Compound	Space group	Case	Method	Remark	Calculated band gap [eV]	measured
Ge$_3$Ru$_2$	No. 116	-	r²SCAN0	-	1.49	band gap 0.34 eV (high-temperature, thermal gap)
BiISe	No. 62	-	HSE	it relaxed far from the starting structure	2.27	band gap 1.32 eV (SbSI type)
chalcopyrite CuInS2	I-42d	on the r2SCAN structure	PBE0	-	1.82	band gap 1.5 eV (chalcopyrite, 298 K)
Hg$_3$S$_4$Tl$_2$	No. 15	after r2SCAN+rVV10 structural relaxation	PBEsol-1/2	-	2.44	optical gap 2.05 eV (at an unstated temperature)
monoclinic CrO$_4$Pb	-	-	HSE06, corrected for spin-orbit coupling	-	3.02	band gap 2.3 eV (monazite, monoclinic P21/n, optical absorption)
T′-neodymium copper oxide	-	geometry optimized at the r²SCAN+U level	PBEsol with ACBN0's U's	4f levels left out	0.34	-
MoO$_7$TeZn$_2$	No. 4	r²SCAN-relaxed geometry	CAM-B3LYP	-	7.88	-
B$_6$Gd	No. 221	-	HSE06+D3	-	0.00	-
Bi$_3$CsSe$_5$	No. 62	after r2SCAN+rVV10 structural relaxation	G0W0 from r²SCAN, plus r²SCAN's shift by spin-orbit coupling	-	1.08	-
enargite-type Cu$_3$PS$_4$	-	-	vdW-DF-cx	-	1.07	-
KGaSnSe4	I222	-	HSE	-	2.84	KGaSnSe4 (γ, cubic, Pa-3): band gap 2.1 eV
CdCsSe$_3$Y	No. 63	-	HSE06+D3	-	3.08	optical gap 2.54 eV (for light along the 11.1 Å axis, at an unstated temperature, by optical absorption, on a single crystal)